DFT results

[HSE06] tetragonal CeC₂: V/N = 16.2 Å3/atom [lab value: volume = 16.21 Å³/atom (diffraction)]
[RPBE] bütschliite K₂Ca(CO₃)₂: V/N = 15.6 Å3/atom [lab value: volume = 13.80 Å³/atom (diffraction)]
[r2SCAN] O'3-NaNiO2 (C2/m): V/N = 9.8 Å3/atom [lab value: volume = 9.98 Å³/atom (diffraction)]
[HSE06+D3] Au2HfAl (Fm-3m): V/N = 17.1 Å3/atom
[vdW-DF-cx] SrSeO4 (P21/c): V/N = 14.6 Å3/atom [lab value: volume = 14.52 Å³/atom (diffraction)]
[r2SCAN+D4] Be2(BO3)(OH) (Pbca): V/N = 8.1 Å3/atom [lab value: volume = 8.25 Å³/atom (diffraction)]
[MS2] hexagonal Ge3 Lu5 (No. 193): V/N = 22.2 Å3/atom
[PBE] monoclinic ZnWO₄: V/N = 11.4 Å3/atom [lab value: volume = 11.03 Å³/atom (diffraction)]